| formula | symmetry | case | method | mean atomic volume [Å^3/atom] | lab value |
|---|---|---|---|---|---|
| ordered Hf₀.₂₅Zr₀.₅Ti₀.₂₅Si | Pm, monoclinic | +1% uniaxial strain parallel to [001] | GGA-PBE | 17.0 | - |
| orthorhombic ZnGeN2 | Pna21 | - | PBE+D3+U | 11.2 | volume = 11.40 Å³/atom (diffraction) |
| beta-bismuth monoiodide | - | +2.25% uniaxial strain parallel to [100] | PET-OMat-S+D3(BJ) (machine-learned potential) | 39.7 | unstrained BiI (C2/m): volume = 39.78 Å³/atom (diffraction) |
| HfTi₂O₅ | Cm, monoclinic | -1.2% biaxial strain parallel to (001) | GFN1-xTB (tight binding) | 10.6 | - |
| ReMg₄N₄ | P4̄3m, cubic | -1.5% biaxial strain parallel to (001) | MACE-MPA-0 (machine-learned potential) | 12.4 | - |
| gallium nitride | P6₃/mmc, hexagonal | - | rev-vdW-DF2 | 15.8 | GaN (P63mc): volume = 11.52 Å³/atom (diffraction) |
| MnTaB₂ | Amm2, orthorhombic | - | GGA-PBEsol | 9.7 | - |
| ordered Mg₀.₆₂₅Cd₀.₃₇₅S | P222, orthorhombic | +1% uniaxial strain parallel to [100] | PET-OMAD-S (machine-learned potential) | 23.4 | - |
| Sc3Ga2AlN6 | P3m1 | -1.5% biaxial strain in the (0001) plane | MACE-MPA-0 (machine-learned potential) | 12.7 | - |
| B2 WTa | - | - | GGA-PBE | 17.1 | - |
| Ga2AlN3 | P3m1 | -3% uniaxial strain along [11-20] | GGA-PBEsol | 10.9 | - |
| ordered NiSi₀.₂₅Ge₀.₇₅ | Pm, monoclinic | -1% uniaxial strain parallel to [010] | PET-OMat-S (machine-learned potential) | 13.2 | - |
| NaLiMo2O4 | C2/m | - | GGA-PBEsol | 9.8 | - |
| cubic BaTiO3 | Pm-3m | -3.6% uniaxial strain along [110] | GGA-PBEsol | 12.3 | unstrained BaTiO3 (Pm-3m): volume = 13.14 Å³/atom (298 K, diffraction) |
| Ga3AsSb2 | I-4m2 | - | GGA-PBE | 28.3 | - |
| GST | Cm, monoclinic | -2.4% uniaxial strain parallel to [001] | GGA-PBEsol | 29.4 | - |